When BiAuO2 [R-3m] is calculated with r2SCAN+rVV10, the calculated E_g is 0.79 eV.
We ran PBEsol, for the best-conducting or the mean polarisation on Y2C [R-3m, No. 166] (wavelength: 633, thickness: 10) and found that its lowest plasmon excitation energy (polarization-averaged or polarized along the best-conducting direction) is 8.21 eV.
When MoBTe3 [P-3m1] is calculated with r2SCAN+D4, the smallest principal effective mass of holes is 1.30 m_0, the effective hole mass m_h* along the direction of largest mass is 1.85 m_0, the energy separation between the highest and second-highest valence bands at the VBM k-point is 0.18 eV and the hole effective mass averaged in the layer plane is 1.30 m_0.
We ran r2SCAN+rVV10 on Na2LiBaH4F [I4/mcm] and found that its net spin moment is 0.00 μB/atom.
We ran r2SCAN+rVV10 on PbNb6S8 [P-3] and found that its V/N is 18.1 Å^3/atom.
We ran r2SCAN on SrPd2Al2 [P4/nmm, No. 129] and found that its net spin moment is 0.00 μB/atom.
We ran r2SCAN+D4 on BN [Cmme, No. 67] and found that its ε(0) is 5.7. As measured, BN (phase not stated) has a static permittivity of 4 (ceramic, 298 to 373 K, at 10 MHz).
We ran r2SCAN on ZrV2O7 [P21/c] and found that its calculated lowest direct bandgap is 2.91 eV. Experiment gives ZrV2O7 (Pa-3) an optical gap of 2.05 eV (ceramic, 298 K, UV-vis absorption).
When 3R-CuInO2 is calculated with HSE06 (remark: without LO-TO splitting), the highest-frequency Γ mode without LO–TO splitting is 675 cm⁻¹. Experimentally, it has a highest zone-centre phonon of 678 cm⁻¹ (3-layer polytype, powder, Raman).
When Pb3SnS3I2 [P3m1, No. 156] is calculated with r2SCAN+rVV10, the V/N is 30.4 Å^3/atom.
We ran r2SCAN on Ta4Ni2H3 [P-4m2, No. 115] and found that its ρ is 13.87 g/cm3, its energy relative to competing phases is 86 meV atom⁻¹, its E_coh per atom is 5.52 eV atom⁻¹ and its total density of states (TDOS) at E_F is 0.32 per eV per atom.
We ran r2SCAN on Si2B3P3 [R3m, No. 160] and found that its net spin moment is 0.00 μB/atom.
When RbTlI6 [Pmn2_1, No. 31] is calculated with r2SCANh, the calculated E_g is 2.51 eV.
When KH2ClF6 [P-1, No. 2] is calculated with HSE06, the calculated lowest direct bandgap is 5.69 eV and the ρ is 2.05 g/cm3.
We ran r2SCAN on Cu2CoRhO4 [C2/m, No. 12] and found that its calculated E_g is 0.88 eV.
We ran r2SCAN+rVV10 on NaAuTe [P21/m] and found that its enthalpy of formation is -0.55 eV atom⁻¹.
We ran PBEsol with the coupling to phonons on pyrite-type RhSe2 and found that its Sommerfeld constant γ is 10.49 mJ/(mol K²).
When CsZn2Sb2 [I4/mmm, No. 139] is calculated with r2SCAN, the net spin moment is 0.00 μB/atom.
When Na3InCl4 [R3m] is calculated with r2SCAN, the ρ is 2.66 g/cm3 and the energy relative to competing phases is 79 meV atom⁻¹.
We ran PBE on ordered Ga0.5Al0.5VO4 [Cm, No. 8] and found that its V/N is 11.4 Å^3/atom.
We ran phonons alone in PBEsol, at 300 K on Li4Be2GeSi [P-6m2] and found that its electron λ_mfp(300 K) is 21.0 nm.
When Ti3Si [Pm-3m, No. 221] is calculated with PBE, the enthalpy of formation is -0.43 eV atom⁻¹.
We ran r2SCAN+rVV10 on K3Ag2Cl5 [Imm2, No. 44] and found that its wavenumber of the lowest optical phonon at the Γ point is 28 cm⁻¹, its highest optical phonon frequency for q → 0 including the nonanalytic term is 223 cm⁻¹ and its average polar-mode frequency ⟨ω⟩ is 65 cm⁻¹.
We ran phonons alone in r2SCAN, at 300 K on Zr2Al3 [Fdd2, No. 43] and found that its r2SCAN electron mean free path at 300 K is 6.0 nm.
When YRh3B2 [P6/mmm] is calculated with r2SCAN with the coupling to phonons, the r2SCAN Sommerfeld coefficient is 8.92 mJ/(mol K²).
When Li6BeO4 [P4_2/nmc, No. 137] is calculated with r2SCAN, the V/N is 7.8 Å^3/atom.
We ran the Bethe-Salpeter equation for an X-ray absorption spectrum (on r2SCAN's bands) on NH4Br [P-43m, No. 215] and found that its BSE absorption cross-section at the first N K-edge peak is 11.964 Mb.
When α-LiBO2 is calculated with r2SCAN, of the electrons alone, at long wavelengths, the refractive index n is 1.583 and the birefringence is 0.124.
When Li2NiSi [R-3m, No. 166] is calculated with r2SCAN, the net spin moment is 0.00 μB/atom.
When GaSeCl [Pnnm, No. 58] is calculated with r2SCAN, the m*_DOS,e is 0.34 m_0, the m*_e along the lightest axis is 0.21 m_0, the heaviest principal electron mass is 0.54 m_0, the interband spacing to the next-higher band at the electron band edge is 0.58 eV, the valence-band DOS effective mass is 4.66 m_0 and the smallest principal effective mass of holes is 1.48 m_0.
We ran r2SCAN, static, by perturbation theory on ordered MgSe0.75S0.25 [R3m, No. 160] and found that its static SHG d_max (parallel polarizations) is 3.24 pm/V and its powder-averaged static SHG coefficient is 2.35 pm/V.
We ran r2SCAN+rVV10 on TlF [Cmcm, No. 63] and found that its ρ is 7.39 g/cm3, its energy relative to competing phases is 59 meV atom⁻¹ and its E_coh per atom is 3.45 eV atom⁻¹. In experiments on TlF (Pbcm), the density is 8.23 g/cm³ (277 K) and the cohesive energy is 582 kJ/mol (heats of formation).